Calculated properties

compound, symmetry, system, functional, remark, result, experiment
Ga6HfNb, "C2/m, #12", -, PBE, -, formation enthalpy -0.4 eV per atom, -
Ce, "Cmcm, #63", -, PBEsol, doubtful, N(E) within ~0.4 eV of EF 3.148 states/eV per atom, -
TiHfPb2O6, "I4mm, #107", pressurized to 5 GPa, HSE03, -, calculated direct band gap 3.546 eV, -
Zn5MgO6, "Cm, #8", +1.2% [100] uniaxial strain, PBE+D3, -, calculated direct band gap 1.231 eV, -
Zr4C3Si, P63/mmc, -, PET-MAD-S 1.6 (machine-learned potential), -, C44 131.0 GPa; isotropic Poisson ratio (VRH) 0.243; longitudinal wave speed cL in a polycrystal 7.197 km/s; aggregate shear-wave velocity VS 4.192 km/s; Debye temperature ΘD from the average sound velocity 564.3 K, -
GeSe, "Cmcm, #63", -, rev-vdW-DF2, -, harmonic average of the effective mass of holes over crystal directions 0.112 mₑ, -
SnSi2Ge3, Imm2, -, HSE06, -, calculated direct band gap 1.141 eV, -
Al3In2Sc3N8, "Cm, #8", "Cm configuration, 67% heteroatomic pairs", revPBE, -, harmonic average of the effective mass of holes over crystal directions 0.630 mₑ, -
Hf3S5Se, -, 2D sheet, r2SCAN, -, calculated E_gap 1.4 eV, -
Al2GaScN4, "P3m1, #156", -, PBE, -, harmonic average of the effective mass of holes over crystal directions 0.656 mₑ, -
rock-salt CsCl, "Fm-3m, #225", +0.5% [111] uniaxial strain, PBEsol, -, strain energy 0.023 meV per atom; uniaxial stress (tension positive) 0.052 GPa, -
MoWO6, "Cmcm, #63", "Cmcm configuration, 100% heteroatomic pairs", revPBE, doubtful: it includes the strain energy of another functional's geometry, E − E(Pmm2 ordering) 2.553 meV per atom, -
rhombohedral TaBiBa2O6, -, under biaxial strain of -1.6% in the (0001) plane, PBEsol, -, a-axis lattice constant 5.975 Å; lattice parameter c 14.86 Å; mass density 8.248 g/cm3; mean nearest-neighbour (NN) spacing 2.150 Å; shortest Bi–neighbor distance in the first coordination shell 2.318 Å; distance from bismuth to the furthest atom in its first coordination sphere 2.318 Å, -
NaCuSe, P4/nmm, +1.2% uniaxial strain along [110], PBEsol, -, volume 18 A^3/atom, unstrained NaCuSe (P4/nmm): volume 19.11 Å³/atom (diffraction)
In2O3, "Pnma, #62", -, HSE06@PBE, -, calculated E_gap 1.5 eV, "In2O3 (cubic, Ia-3): band gap 2.6 eV (indirect, forbidden)"
wurtzite SiGe, "P6_3mc, #186", -, r2SCAN, -, C33 209.2 GPa; C44 50.85 GPa; isotropic Poisson ratio (VRH) 0.203; HV (empirical estimate) 9.516 GPa; longitudinal wave speed cL in a polycrystal 6.559 km/s; aggregate shear-wave velocity VS 4.006 km/s, -